DFT results

crystal & space group & case & theory & remark & result & measured \\
\hline
Al3 Ge2 In3 Ni1 & P6̄2m & - & DFT (r2SCAN) & - & energy of formation -0.03 eV/atom & - \\
B2 Cu3 Dy1 & P6/mmm & - & PET-OMat-S (machine-learned potential) & - & bulk modulus 142 GPa & - \\
Cl1 Ga1 S1 & Amm2 & -0.75% biaxial strain in the (001) plane & PET-OMAD-S+D3(BJ) (machine-learned potential) & doubtful: it relaxed to a cell whose proportions differ from the given one's by over 8% & energy relative to the unstrained cell 0.683 meV/atom; mean in-plane stress, positive in tension -0.635 GPa & - \\
ZrCoCu4 & F-43m & - & DFT (r2SCAN) & doubtful & energy of formation -0.08 eV/atom & - \\
Al1 Mo1 Nb2 & Fm3̄m & - & rMS-RPBEl & - & density of states within about 0.2 eV of the Fermi level 1.064 states/eV per atom; mean Fermi velocity 3.013 10⁵ m/s; energy relative to the Immm structure 50.12 meV/atom & - \\
AsS2 & C2/m & - & HSE06+D3 & - & lattice constant a 12.30 Å; lattice constant b 3.673 Å; lattice constant c 6.825 Å; density 3.282 g/cm³; mean distance to the nearest neighbour 2.162 Å; β of the conventional cell 114.2 ° & - \\
Pd1 S1 Sr1 & I4₁md & - & vdW-DF2 & doubtful: the gap is so narrow that the bands may be crossed or inverted & theoretical band gap 0.02 eV & - \\
As4 La1 Sc3 Se4 & Pm & +1.5% biaxial strain in the (010) plane & hybrid DFT (HSE06) & - & longest distance from Se to its first shell of neighbours 3.411 Å; strain normal to the (010) plane -0.968 % & - \\
RaNiCl6 & R-3m & - & BEEF-vdW & without LO-TO splitting & top optical phonon 308 cm-1 & - \\
C15 CaPt₂ & Fd3̄m & - & DFT (r2SCAN) & - & volume 18.7 Å³/atom & - \\
C8H6Se2 & P21/c & at 2 GPa & GLLB-SC & - & theoretical smallest direct gap 3.586 eV & - \\
Co1 Mo1 Pt2 & P4/mmm & - & MACE-MPA-0 (machine-learned potential) & - & volume 14.4 Å³/atom & - \\
Co6 Ni4 Pd1 Pt3 & P1 & - & EAM (force field) & - & volume 12.0 Å³/atom & - \\
Bi2 Mn1 O6 & P3̄1m & - & DFT-PBEsol & not the ground state; without LO-TO splitting & top optical phonon 499 cm-1 & - \\
L12 TiPt3 & Pm-3m & - & DFT-PBEsol & - & volume 14.8 Å³/atom & volume = 14.80 Å³/atom (diffraction) \\
C₇H₆As₂ & P2₁ & - & rVV10 & doubtful & hole mass (harmonic mean over directions) 5.955 m_e & - \\